crystal; symmetry; system; functional; remark; result; experiment
digallium pentatelluride; I4/m, tetragonal; substitutional Ge on the Te site (4-fold site), on 1 of 20 sublattice sites; PBEsol; -; energy of substitution 0.44 eV; -
orthorhombic inverse perovskite Sr3SiO; -; (001) face, 10.6 Å thick film; HSE12s; -; calculated E_g 0.35 eV; Sr3SiO (Pnma): optical gap 0.84 eV (from a Tauc plot for a direct gap, at room temperature, by diffuse reflectance, on a pressed powder)
YRh5SnP2; P4/mmm; Si substituting for Sn, 1 in 4; rev-vdW-DF2; -; density of states within about 0.4 eV of the Fermi energy 0.399 states/eV per atom; -
ordered Fe2Se0.5S2.5; C2, monoclinic; -; PBEsol; -; volume per atom 13.5 A^3/atom; -
Fe3Ir8; -; film with its surfaces parallel to the (100) planes, thickness ≈ 8 Å, indexed as {510} in the underlying cubic cell, Co substituted for the outermost Ir; HSE06; -; net magnetic moment μ 1.17 μ_B/atom; -
TiTa2C2; C2/c, monoclinic; substitutional O on the C site, on 1 of 12 sublattice sites; HSE03; -; density of states within about 0.4 eV of the Fermi energy 0.414 states/eV per atom; -
NbMoCr4; F-43m, cubic; neutral Mo-on-Cr antisite, 24-atom simulation cell, with respect to the elemental phases; PET-OMat-S (machine-learned potential); -; energy of formation 0.40 eV; -
CaAu2Zn5; Immm, orthorhombic; -; vdW-DF-C09; -; calculated E_g 0.00 eV; -
ordered Sn0.5Ge1.5O3; R3, rhombohedral; -; r²SCAN+rVV10; -; "threshold energy for strong absorption (10 per micrometer) 3.675 eV; 589 nm reflectivity 13.52 %; refractive index at a wavelength of 589 nm 2.163; extinction coefficient at 589 nm 0.000; refractive index at a wavelength of 193 nm 1.833; extinction coefficient at 193 nm 0.840"; -
ordered Cd0.75Zn0.25S0.75Te0.25; R3m, rhombohedral; -; PBEsol; -; "calculated widest DOS gap near the Fermi level E_F 0.725 eV; calculated energy gap between occupied and unoccupied states 0.725 eV"; -
LaBiO2Te; Fmm2; -; PBEsol; -; bulk elastic modulus 74 GPa; -
Zr2MoGe2; P4/mbm; Hf substituting for Zr, 1 in 12; HSE06; -; energy of substitution 0.22 eV; -
Y3N2; R-3m; -; GAM; doubtful: it includes the strain energy of another functional's geometry; E_f -0.82 eV/atom; -
ullmannite (nickel antimonide sulfide); -; (001) face, 8.8 Å thick film; PBEsol; -; surface energy 0.62 J m⁻²; -
SrBiO2Br; P21/m; (110) surface, 10.8 Å film; LDA; doubtful: it includes the strain energy of another functional's geometry; surface energy 0.52 J m⁻²; -
ilmenite-type CuVO3; R-3, rhombohedral; substitutional Sr on the vanadium site, on 1 of 8 sublattice sites; PBEsol; -; energy of substitution 2.02 eV; -